When La4C5Cl2 (C2/m) is calculated with DFT (r2SCAN), the net magnetic moment μ is 0.00 μB/atom.
We ran an optimally tuned hybrid with spin-orbit coupling on SrSbF5 (Pbcm) and found that its calculated bandgap is 8.39 eV.
We ran DFT (r2SCAN) on Mg6VO8 (Fm-3m) and found that its cell volume per atom is 9.9 A^3/atom.
We ran DFT (r2SCAN) on Tb2Cr2C3 (C2/m) and found that its ratio of the two largest principal plasma energies (smaller/larger) is 0.58, its solar absorptance of a flat surface is 53 %, its daylight transmittance at a film thickness of 10 nm is 34 %, its plasmonic quality factor −ε1/ε2 at 633 nm is 0.00, its reflectance R at λ = 633 nm is 42 % and its 633 nm reflectivity contrast between light polarizations is 9 points.
When HfGeO4 (I4_1/a) is calculated with DFT-PBEsol, the RMS radius of the self-trapped hole is 2.11 Å and the hole self-trapping energy from the ab initio polaron equations is 0.44 eV.
When Pd7Se2 (P2_1/c) is calculated with r2SCAN+rVV10, the modulus of rigidity is 36 GPa and the Young's modulus is 100 GPa.
When TlZr3N2 (P63/mmc) is calculated with DFT (r2SCAN), the net magnetic moment μ is 0.00 μB/atom.
We ran r2SCAN+rVV10 on the (110) face of BaSn3S4 (P2_1/c) and found that its surface energy per unit area is 0.36 J/m^2.
We ran r2SCAN+D4 on Ag13Cd3 (Amm2) and found that its photon-energy span of the hyperbolic band is 0.00 eV, its chroma C* is 21, its CIE 1976 lightness (L*) is 98, its color coordinate a* is -8, its yellowness (b*) is 20 and its lowest plasma energy ħω_p over all polarisations is 8.26 eV.
In experiments on K2Cu2ThS4 (C2/m), the optical gap is 2.17 eV (at an unstated temperature, by optical spectroscopy). When K2Cu2ThS4 (C2/m) is calculated with DD-r2SCANH with spin-orbit coupling, the calculated bandgap is 2.45 eV.
When Ag3BiMg2O6 (R-3c) is calculated with hybrid DFT (HSE06), the calculated bandgap is 1.53 eV.
We ran DFT (r2SCAN) on ilmenite-type MgGeO3 (R-3) and found that its r2SCAN-BTE κl ∥ a at room temperature is 18.24 W/m-K, its κL along b at room temperature (r2SCAN, phonon BTE) is 18.24 W/m-K, its lattice thermal conductivity along the c axis at room temperature (BTE, r2SCAN) is 14.46 W/m-K, its Λ50 at room temperature (phonon BTE, r2SCAN) is 68.4 nm, its isotopically pure average lattice thermal conductivity at room temperature (r2SCAN, BTE) is 17.44 W/m-K and its r2SCAN BTE 4ph share of heat-carrying phonon scattering at room temperature is 3.0 %.
We ran r2SCAN+rVV10 on the (01-2) face of PdS2Cl6 (P-1) and found that its surface energy per unit area is 0.16 J/m^2.
We ran DFT (r2SCAN) on the (20-23) face of CaIn2 (P6_3/mmc) and found that its workfunction is 3.72 eV.
Experimentally, Al2TiO5 (Cmcm) has a refractive index of 2.025 (at 589 nm, least principal value). When β-Al2TiO5 is calculated with HSE06, of the electrons alone, at long wavelengths, the birefringence is 0.090 and the optical refractive index is 1.905.
We ran r2SCAN+rVV10 on Sc3SbO (Pm-3m) and found that its E_form is -1.64 eV atom⁻¹.